Calculations on TiCl₂ (P3̄m1, #164) (external pressure of 1.5 GPa) with LDA yield a volume of 17.3 Å³ per atom.
Calculations on AlGaP2 (P3m1) with PBEsol yield a volume of 20.3 Å³ per atom.
When unstrained NiSi (Pnma) is measured, the volume is 12.10 Å³/atom (diffraction). Calculations on orthorhombic NiSi (Pnma, #62) (+1.6% isotropic strain within the (001) plane) with PBE yield a volume of 12.4 Å³ per atom.
With PBE+D3(BJ), we obtain for WSSe (P6̄m2, #187) a volume of 18.5 Å³ per atom.
Calculations on Mg₂ZnO₃ (P3̄m1, #164) ([11̄00] axis strained uniaxially by -0.8%) with r2SCAN yield a volume of 9.4 Å³ per atom.
In experiments on GaAs (F-43m), the volume is 22.59 Å³/atom (diffraction). Calculations on NaCl-type GaAs with PBE+D3(BJ) yield a volume of 18.9 Å³ per atom.
Experiment gives K2Te (Fm-3m) at ambient pressure a volume of 45.15 Å³/atom (diffraction). With CHGNet 0.3.0 (machine-learned potential), we obtain for antifluorite K₂Te (external pressure of 1 GPa) a volume of 43.9 Å³ per atom.
With MACE-MPA-0 (machine-learned potential), we obtain for GeSiSb₂O (Cc, #9) a volume of 25.5 Å³ per atom.
Calculations on Pt₃SSe₅ (P3m1, #156) with PBE+D3(BJ) yield a volume of 19.3 Å³ per atom.
With PBEsol, we obtain for HfTa₃Nb₂N₆ (P3m1, #156) a volume of 10.6 Å³ per atom.
When unstrained BaTiO3 (R3m) is measured, the volume is 12.85 Å³/atom (diffraction). Calculations on rhombohedral BaTiO₃ (-1.5% isotropic strain within the (0001) plane) with PBE yield a volume of 13.3 Å³ per atom.
Calculations on BiAgO2 (R-3m) with PBE yield a volume of 18.9 Å³ per atom.
Calculations on Cd2Zn2S3Se (P3m1) (+0.5% biaxial strain in the (0001) plane) with MACE-MPA-0 (machine-learned potential) yield a volume of 24.2 Å³ per atom.
Experimentally, unstrained Fe (Im-3m) has a volume of 11.70 Å³/atom (8 K, diffraction). With PET-OMat-S (machine-learned potential), we obtain for Fe (I4/mmm, #139) (-2.4% isotropic strain within the (110) plane) a volume of 10.1 Å³ per atom.
With PBE, we obtain for Sn3P4 (P63/m) a volume of 31.0 Å³ per atom.
With PBE+D3(BJ), we obtain for AlBNP (P6̄m2, #187) a volume of 14.0 Å³ per atom.
Calculations on HfTi₃O₈ (C2/m, #12) ([010] axis strained uniaxially by -1.5%) with PET-MAD-S 1.6 (machine-learned potential) yield a volume of 10.9 Å³ per atom.
With rigid-ion Morse (force field), we obtain for GeSnO₄ (Cmmm, #65) a volume of 10.6 Å³ per atom.
With PBEsol, we obtain for La₂TiFeO₆ (P4/mmm, #123) a volume of 11.4 Å³ per atom.
Calculations on TiWRu₂ (P4/mmm, #123) (+3% isotropic strain within the (001) plane) with PET-OMAD-S (machine-learned potential) yield a volume of 14.6 Å³ per atom.
With PBE+D3(BJ), we obtain for Cd3Hg2S2Te3 (Cm) (+3% biaxial strain in the (001) plane) a volume of 31.6 Å³ per atom.
Calculations on PHF₂ (P2₁2₁2₁, #19) (+2% isotropic strain within the (001) plane) with rev-vdW-DF2 yield a volume of 13.9 Å³ per atom.
Calculations on Li₂NbPO₆ (R3, #146) with LDA yield a volume of 9.2 Å³ per atom.
With PBE, we obtain for TiTaSi4 (F222) a volume of 14.4 Å³ per atom.
Calculations on NaBaTiBiO6 (F-43m) (at 12 GPa) with LDA yield a volume of 12.0 Å³ per atom.
With PBEsol, we obtain for In₅Sb₄As (R3m, #160) a volume of 33.4 Å³ per atom.
With MACE-MPA-0 (machine-learned potential), we obtain for AuSbO2 (R-3m) (at 5 GPa) a volume of 16.6 Å³ per atom.
Calculations on Ta₂Nb₃N₅ (P6̄m2, #187) with PET-OMat-S (machine-learned potential) yield a volume of 11.0 Å³ per atom.
With LDA, we obtain for Ga₂AlN₃ (P3m1, #156) ([112̄0] axis strained uniaxially by +3%) a volume of 11.0 Å³ per atom.
With PBEsol, we obtain for Si4GeC2Sn (Pm) (Pm order with 71% unlike pairs) a volume of 16.2 Å³ per atom.
With vdW-DF-cx, we obtain for SrCdF₄ (P4/nmm, #129) a volume of 14.7 Å³ per atom.
Experimentally, unstrained AlF3 (R-3c) has a volume of 10.90 Å³/atom (diffraction). With MACE-MPA-0 (machine-learned potential), we obtain for ReO3-type AlF₃ (+0.75% isotropic strain within the (111) plane) a volume of 12.2 Å³ per atom.